First-principles data

[PET-OMat-S+D3(BJ) (machine-learned potential)] monoclinic Cd4SSe2Te (space group Pm): volume per atom = 29 Å^3/atom
[DFT-HSE06] tetragonal Ca2ZrTiO6 (space group P4mm): calculated direct band gap = 4.192 eV
[DFT-r2SCAN] monoclinic TaWMoSi6 (space group Cm), +1.5% shear, axes [100] and [010]: density of states within about 0.2 eV of the Fermi energy = 0.240 states/eV per atom
[rev-vdW-DF2] hexagonal HfReS2Se2 (space group P-6m2): volume per atom = 21 Å^3/atom
[r²SCAN+rVV10] GaS, sheet: average electron effective mass = 0.57 mₑ
[DFT-PBEsol] tetragonal Sr2TiVO6 (space group P4/mmm): density of states within about 0.2 eV of the Fermi energy = 0.253 states/eV per atom, spin polarization near the Fermi level = 36.05 %, highest spin moment of any atom = 0.375 Bohr magnetons
[PET-OMat-S (machine-learned potential)] rhombohedral SnSi11 (space group R3): G_Hill = 54.08 GPa, Young's modulus (Voigt–Reuss–Hill average) = 132.4 GPa, C11 = 155.9 GPa, C12 = 48.64 GPa, C13 = 31.99 GPa, C33 = 182.6 GPa
[BLYP] tetragonal ordered KBr0.5I0.5 (space group P4/mmm): lowest Γ-point phonon frequency excluding acoustic modes (imaginary reported as negative) = 34.72 cm⁻¹
[DFT-PBE] trigonal TaV2N3 (space group P-3m1): density of states within about 0.2 eV of the Fermi energy = 0.714 states/eV per atom
[DFT-PBEsol] tetragonal tantalum disilicide (space group I4/mmm): mass density = 9.078 g/cm^3, nearest-neighbor distance averaged over all atoms = 2.670 angstrom, lattice constant a = 3.259 angstrom, unit-cell edge length c = 8.168 angstrom, shortest interatomic distance involving Ta = 2.683 angstrom [experimental value: TaSi2 (P6222): density = 9.14 g/cm³ (given as specific gravity)]
[DFT-r2SCAN] triclinic ordered Sn0.25Si0.75O2 (space group P1): average electron effective mass = 0.85 mₑ
[DFT (LDA)] trigonal ReNb3S4Se4 (space group P3m1): density of states within about 0.4 eV of the Fermi energy = 0.685 states/eV per atom
[DFT-PBE] monoclinic ScMo2Cr (space group P2/m): density of states within about 0.2 eV of the Fermi energy = 1.099 states/eV per atom, Fermi velocity averaged over the Fermi surface = 3.393 10⁵ m/s, G_Hill = 55.92 GPa, Young's modulus (Voigt–Reuss–Hill average) = 151.9 GPa, Poisson's ratio (Hill) = 0.358, speed of sound (longitudinal, polycrystalline) = 5.769 km s⁻¹
[DFT-PBE] Ga3As2Bi (space group I-4m2), on the lattice of Ga3As2Sb: G_Hill = 29.47 GPa, Young's modulus (Voigt–Reuss–Hill average) = 75.79 GPa, C11 = 102.0 GPa, C12 = 31.42 GPa, C13 = 44.13 GPa, C33 = 87.21 GPa
[SevenNet-0 (machine-learned potential)] Ge3ZrSn2O9 (space group P-3m1): ΔE_f = -1.4 eV atom⁻¹
[PBEsol+D3(BJ)] Mg2SnSe6O, atomically thin sheet (remark: doubtful: it includes the strain energy of another functional's geometry): ΔE_f = -0.3 eV atom⁻¹
[HSE06@PBE] GaAl3As4 (space group Amm2): calculated E_g = 1.9 eV [experimental value: Ga0.25Al0.75As (alloy, F-43m): band gap = 2.0 eV (300 K, indirect, Schottky barrier photoresponse)]
[DFT (LDA)] trigonal rubidium iron molybdate (space group P-3m1), uniaxially strained by +3% along [1-100], zero transverse strain: highest spin moment of any atom = 0.890 Bohr magnetons, ΔE vs. the undeformed cell = 5.188 meV atom⁻¹, uniaxial stress σ (positive in tension) = 3.946 GPa [experimental value: unstrained RbFeMo2O8 (P-3): ordered moment = 3.9 μB (for Fe, 2 K, neutron diffraction)]
[DFT-PBEsol] orthorhombic ordered Sn0.5Si0.5O2 (space group C2221): mass density = 3.591 g/cm^3, nearest-neighbor distance averaged over all atoms = 1.688 angstrom, lattice constant a = 7.209 angstrom, b lattice parameter = 7.234 angstrom, unit-cell edge length c = 7.477 angstrom, mean distance d_avg of the 4 nearest atoms from the Sn site = 1.945 angstrom
[DFT-PBEsol] MgSiAs2O8 (space group Amm2), -2% uniaxial strain along [010]: calculated direct band gap = 2.278 eV
[LAK] tetragonal perovskite barium metatitanate, (100) plane strained biaxially by +3%: volume per atom = 14 Å^3/atom [experimental value: unstrained BaTiO3 (P4mm): volume = 12.81 Å³/atom (298 K, diffraction)]
[DFT-PBEsol] orthorhombic TiTaO4 (space group Cmmm), (100) plane strained biaxially by -0.5%: volume per atom = 11 Å^3/atom
[PBE+D3] monoclinic GePb5C5Sn (space group Cm), (001) plane strained biaxially by +1%: ΔE vs. the undeformed cell = 2.305 meV atom⁻¹, mean biaxial stress (tension positive) = 1.728 GPa
[vdW-DF-C09] trigonal Ga3AlN3P (space group P3m1): density of states within about 0.2 eV of the Fermi energy = 0.054 states/eV per atom